formula & space group & case & method & remark & result & lab value \\
\hline
Al1 O3 Sc1 & #161 & - & PBEsol & - & cell volume per atom 9.8 A^3/atom & Al1 O3 Sc1 (Pnma): volume 9.30 Å³/atom (diffraction) \\
Al6 V1 Y1 & #42 & - & PBE & - & DOS near E$_F$ (about ±0.4 eV) 0.464 states/eV per atom & - \\
CsCl-type ScRu & - & +3% [110] uniaxial strain, lateral dimensions fixed & PBE & - & minimum optical phonon frequency ω$_{min}$ at the Γ point (imaginary modes negative) 192.2 cm⁻¹ & - \\
Mo1 Nb1 S4 & #164 & (0001)-plane biaxial strain: +1.6% & r2SCAN+rVV10 & doubtful: the average over energy may be far from the value at the Fermi level itself, and can even change the other way & DOS near E$_F$ (about ±0.4 eV) 0.347 states/eV per atom & - \\